We ran EAM (force field) on CoNiCu (P3m1, No. 156) and found that its atomic volume is 11.3 Å³ per atom.

We ran HSEsol on SiAs (Pnnm) (at 8 GPa) and found that its calculated band gap is 0.00 eV. As measured, SiAs (C2/m) at ambient pressure has a band gap of 1.45 eV (powder, diffuse reflectance).